WC predicts that intermetallic TaMoW2 [Pmmm] has a near-Fermi-level density of states (DOS, window half-width ≈ 0.2 eV) of 0.413 states/eV per atom and a ⟨v_F⟩ of 7.506 10⁵ m/s. SevenNet-l3i5 (machine-learned potential) gives perovskite AlCTi3 a frequency of the lowest Γ-point optical mode (negative values denote imaginary frequencies) of 179.3 cm⁻¹. PBE predicts that Sc2InN3 [I4/mmm] has a unit cell dimension a of 3.236 Å, a c of 13.83 Å, a crystal density of 5.657 g cm⁻³ and a mean NN distance of 2.238 Å. PBEsol predicts that GeLi4P4Si [Amm2] has a crystal density of 2.436 g cm⁻³, a mean NN distance of 2.376 Å, a unit cell dimension a of 10.23 Å, a lattice constant b of 3.201 Å, a c of 10.51 Å and an average of the 7 shortest interatomic distances from the Ge site of 2.794 Å. HSE06@PBE gives ordered SnSe1.25S0.75 [Cm] (+2% biaxial strain parallel to (010), zero out-of-plane strain) a theoretical band gap E_g of 1.0 eV. SevenNet-0 (machine-learned potential) predicts that Na2OTe [P31m] (remark: doubtful: it relaxed to a cell whose proportions differ from the given one's by over 8%) has a frequency of the lowest Γ-point optical mode (negative values denote imaginary frequencies) of -33.57 cm⁻¹. r²SCAN+rVV10 predicts that sulvanite-type Cu3TaTe4 has an atomic volume of 26 Å3/atom. PBEsol predicts that strontium copper oxide (SrCuO2) [Cmcm] has an atomic volume of 14 Å3/atom. r²SCAN predicts that InGa4AlSb6 [Cm] has a theoretical band gap E_g of 0.3 eV. r²SCAN predicts that AsGa6N5 [Cm] has a near-Fermi-level density of states (DOS, window half-width ≈ 0.4 eV) of 0.037 states/eV per atom. HSE06@PBE predicts that lead cadmium fluoride (PbCdF4) [P4/mmm] ([110] axis strained uniaxially by -1.5%) has a theoretical band gap E_g of 4.4 eV. PBE+U predicts that Cs3KMn2F12 [P-4m2] has an atomic volume of 20 Å3/atom. As measured, TlBr (Pm-3m) has a band gap of 2.68 eV. GW (G₀W₀@PBE) gives thallium bromide (TlBr) [F-43m] a theoretical band gap E_g of 4.8 eV. PBEsol gives zirconium molybdenum nitride (ZrMoN2) [P-6m2] (+1% biaxial strain parallel to (0001), zero out-of-plane strain) a near-Fermi-level density of states (DOS, window half-width ≈ 0.2 eV) of 0.547 states/eV per atom, a ⟨v_F⟩ of 2.703 10⁵ m/s, a strain energy E_s of 4.351 meV per atom and an average in-plane stress (tensile positive) of 6.536 GPa. LAK gives intermetallic WMoIrAg [Pmm2] (using the WMoIrCu cell parameters) a near-Fermi-level density of states (DOS, window half-width ≈ 0.2 eV) of 0.574 states/eV per atom and a ⟨v_F⟩ of 4.508 10⁵ m/s. Vashishta (force field) predicts that beta-quartz O2Si (+1.5% equibiaxial strain in (10-10)) has a strain energy E_s of 1.747 meV per atom and an average in-plane stress (tensile positive) of 1.362 GPa. r²SCAN predicts that CuAu-ordered In0.5Ga0.5Sb (remark: without LO-TO splitting) has a highest Γ-point phonon frequency of 199 cm⁻¹. rev-vdW-DF2 gives ordered WS1.75Se0.25 [P3m1] ([11-20] axis strained uniaxially by -1%) an atomic volume of 18 Å3/atom. BLYP predicts that calcium copper nickel oxide (Ca2CuNiO6) [P4/mmm] (remark: doubtful) has a highest spin moment of any atom of 0.288 Bohr magnetons. r²SCAN+rVV10 gives zirconium tungsten titanium oxide (Zr2WTiO8) [Pm] a highest spin moment of any atom of 1.394 Bohr magnetons. r²SCAN gives intermetallic Ag3In3Bi2 [Pm] (-1% equibiaxial strain in (001)) a longest Ag–neighbour distance in the first coordination sphere of 3.536 Å and an out-of-plane strain normal to (001) of 1.734 %. r²SCAN predicts that cobalt tungsten phosphide (CoWP) [Pnma] ([010] axis strained uniaxially by -0.5%) has a near-Fermi-level density of states (DOS, window half-width ≈ 0.4 eV) of 0.559 states/eV per atom, a strain energy E_s of 0.273 meV per atom and a uniaxial stress (+ tensile, − compressive) of -1.317 GPa. MS2 predicts that Mo3SeSnTe7 [P3m1] has a near-Fermi-level density of states (DOS, window half-width ≈ 0.4 eV) of 0.260 states/eV per atom. PBEsol predicts that lithium indium hafnium oxide (LiInHf2O6) [Pmm2] (under 12 GPa) has a longest O–neighbour distance in the first coordination sphere of 2.374 Å and a (V − V_0)/V_0 of -12.47 %.